We ran DFT-r2SCAN on Lu5CuPb3 [#193] and found that its average volume per atom is 25.0 Å3/atom.
When Ag3SeF [#146] is calculated with DFT-r2SCAN, the E_form is -0.53 eV per atom.
When Sr7Fe2Se10 [#12] is calculated with DFT-r2SCAN, the average volume per atom is 29.1 Å3/atom.
We ran DFT-r2SCAN on AlReO4 [#12] and found that its magnetic moment per atom is 0.00 μ_B/atom.
Measurements on BaAl2O4 (P6322) find a volume of 14.82 Å³/atom (diffraction). When high-temperature hexagonal BaAl2O4 is calculated with DFT-HSE06, the average volume per atom is 14.9 Å3/atom.
We ran DFT-PBE on NdAuSn [#186] and found that its average volume per atom is 25.4 Å3/atom.
We ran r2SCAN+rVV10 on Zn2NBr [#33] and found that its bulk modulus B is 56 GPa.
We ran DFT-r2SCAN on Sc4Fe2PdHg [#166] and found that its E_form is -0.26 eV per atom.
We ran DFT-PBE on L21 Co2CrSi and found that its site magnetic moment (max.) is 1.94 μ_B, its magnetic polarization J is 1.04 T, its spin polarization ratio at the Fermi energy (absolute value) is 100 % and its energetic preference for ferromagnetism over the lowest-lying alternative ordering is 89 meV per magnetic atom.
We ran DFT-r2SCAN on La2RhSi3 [#191] and found that its magnetic moment per atom is 0.00 μ_B/atom.
Measurements on LiPd (P-6m2) find a volume of 13.85 Å³/atom (diffraction). When LiPd [Fd-3m] is calculated with DFT-PBE, the average volume per atom is 14.7 Å3/atom.
When (H2O2)(Cl2)2 [P21/c] is calculated with r2SCAN+D4, the ρ_calc is 1.90 g/cc.
We ran DFT-r2SCAN on LiMn2AsN [#123] and found that its magnetic moment per atom is 0.00 μ_B/atom.
We ran DFT-HSE06 on Ba2PtI2 [Pnma] and found that its theoretical band-gap energy is 2.45 eV.
When LuTiO3 perovskite is calculated with DFT-r2SCAN, the magnetic moment per atom is 0.20 μ_B/atom.
When HgCdBeP3N7 [R3m] is calculated with DFT-r2SCAN, the average volume per atom is 11.0 Å3/atom.